- B1 calcium sulfide (001) surface, t_film = 11.3 Å: PBEsol computed smallest direct gap 2.301 eV; vs measured: bulk CaS (Fm-3m): smallest direct gap 5.34 eV
- InGa4AlN6 in #8: r²SCAN computed smallest direct gap 2.113 eV